Calculated properties

According to GW (G0W0@PBE), Li2O (dilithium oxide) (Fm-3m) (biaxially strained by +0.8% in the (111) plane) has a calculated E_gap of 7.2 eV. Experimentally, unstrained Li2O (Fm-3m) has a band gap of 8.0 eV.
According to DFT-PBEsol, InAsOF5 (C2/m) has an average distance from the As site to its 6 nearest neighbors of 1.802 Å.
At the PBE+D3 level, ordered Ga0.5Al0.5Sb0.75As0.25 (Amm2) (remark: doubtful: the gap is so narrow that the bands may be inverted) shows a conduction-band effective mass of 0.03 m_e.
At the DFT-r2SCAN level, ordered Sr0.5Ca0.5TiO3 (P4mm) (under biaxial strain of +3.6% in the (001) plane, other dimensions fixed) shows a calculated E_gap of 2.1 eV.
According to MACE-MPA-0 (machine-learned potential), Li2Co3VO8 (R-3m) has a volume per atom of 10 Å3/atom.
At the DFT-PBE level, ordered Ge0.5Si0.5O2 (I-4) shows a volume per atom of 16 Å3/atom.
According to vdW-DF-cx, Fe4Mn (R-3m) (pressurized to 4.5 GPa) has a magnetic moment of 0.6 μB/atom.
At the DFT-PBEsol level, a two-dimensional (2D) nanosheet of PbSnGeTe4 (biaxially strained in plane by +1.6%) shows a mean nearest-neighbor separation of 2.950 Å, a thickness between the outermost atoms of 10.85 Å, a d_min(Ge–first shell) of 2.862 Å and a distance from Ge to its farthest first-shell neighbor of 3.046 Å.
At the DFT-r2SCAN level, BaSc2B2O7 (R32) (remark: doubtful) shows an orientationally averaged effective hole mass (harmonic average) of 2.498 m_e.
According to WC, CoNiPAs (Pmm2) has a density of states within about 0.2 eV of the Fermi energy of 0.599 states/eV per atom.
At the PET-OMat-S (machine-learned potential) level, B1 scandium(III) nitride (biaxially strained by +1.5% in the (001) plane) shows a volume per atom of 12 Å3/atom. Measurements on unstrained ScN (Fm-3m) find a volume of 10.94 Å³/atom (diffraction).
According to DFT-PBEsol, SnWO5 (Cc) (remark: without LO-TO splitting) has a highest optical phonon frequency at Γ of 974 cm^-1.
According to Stillinger-Weber (force field), Hg3STe2 (P3m1) (uniaxial [0001] strain of +1.5%) (remark: without LO-TO splitting) has a highest optical phonon frequency at Γ of 320 cm^-1.
At the PET-OMat-S (machine-learned potential) level, Hf3CN2 (P-3m1) (uniaxial [0001] strain of +1%) shows an E_strained − E_unstrained of 1.255 meV per atom and an applied uniaxial stress (σ > 0 for tension) of 3.386 GPa.
According to SCAN, rutile manganous fluoride (P4_2/mnm) (biaxially strained by +2.4% in the (001) plane) (remark: not the ground state) has a maximum local spin moment of 4.537 μ_B. As measured, unstrained MnF2 (rutile, P42/mnm) has an ordered moment of 5 μB (for Mn).
According to DFT (LDA), MnFe3Ge8 (C222) (uniaxial [010] strain of +2%) has an a of 4.830 Å, a b of 8.300 Å, a lattice parameter c of 8.113 Å, a ρ of 8.205 g cm⁻³, a mean nearest-neighbor separation of 2.470 Å and a d_min(Ge–first shell) of 2.480 Å.